First-principles data

| formula | space group | method | result | measured |
|---|---|---|---|---|
| YFe4Ge2 | P4_2/mnm | r²SCAN | theoretical density 7.15 g/cm^3; decomposition energy ΔEd (compound minus competing phases) 65 meV per atom; atomization energy per atom 4.64 eV per atom; N(EF) 0.50 per eV per atom | - |
| lithium tungstate-I | - | HSE06 | calculated bandgap energy 6.9 eV | optical gap 3.5 eV (indirect allowed Tauc fit, UV-Vis Kubelka-Munk Tauc plot) |
| CaVF5 | C2/c | r2SCAN+U | maximum local moment m_max 1.51 Bohr magnetons; magnetization 0.00 T; ferromagnetic stabilization energy relative to the lowest competing magnetic order -3 meV per magnetic atom | - |
| trifluoroiodomethane (CIF3) | Cmce | r2SCAN+rVV10 | theoretical density 3.32 g/cm^3; decomposition energy ΔEd (compound minus competing phases) 191 meV per atom; atomization energy per atom 3.70 eV per atom | - |
| Th2VS5 | C2/c | r²SCAN | formation energy per atom -2.1 eV per atom | - |
| Na3In2Sn2Bi | Cmcm | LDA | cell volume per atom 28 Å3/atom | - |
| IrGe4 | P3_121 | r²SCAN | formation energy per atom -0.1 eV per atom | - |
| YbAsO4 | Cmcm | HSE06 | cell volume per atom 14 Å3/atom | YbAsO4 (I41/amd): volume 12.64 Å³/atom (293 K, diffraction) |
| wurtzite cadmium sulfide | - | r2SCANh | calculated bandgap energy 2.2 eV | band gap 2.4 eV (greenockite) |
| Tl2HgO2 | Pnnm | r2SCAN+rVV10 | theoretical density 10.02 g/cm^3; decomposition energy ΔEd (compound minus competing phases) 56 meV per atom; atomization energy per atom 2.79 eV per atom | - |
| AgMn2FeTe4 | P-4m2 | r²SCAN | theoretical density 5.35 g/cm^3; atomization energy per atom 3.15 eV per atom; N(EF) 0.388 per eV per atom | - |
| CsNaTiS3 | Cmcm | r2SCAN+rVV10 | total magnetic moment per atom 0.0 μB per atom | - |
| Ba5Cu2Sb2Te3 | R-3m | HSE06 | calculated direct band gap 1.60 eV | - |
| potassium bisulfate (KHSO4) | P2_1 | r2SCAN+rVV10 | cell volume per atom 13 Å3/atom | KHSO4 (Pbca): volume 13.95 Å³/atom (diffraction) |
| LiCaBi | F-43m | r²SCAN | theoretical density 4.51 g/cm^3; decomposition energy ΔEd (compound minus competing phases) 104 meV per atom; atomization energy per atom 2.84 eV per atom | - |
| H6Si2O | Cmc21 | HSE06 | calculated direct band gap 6.29 eV | - |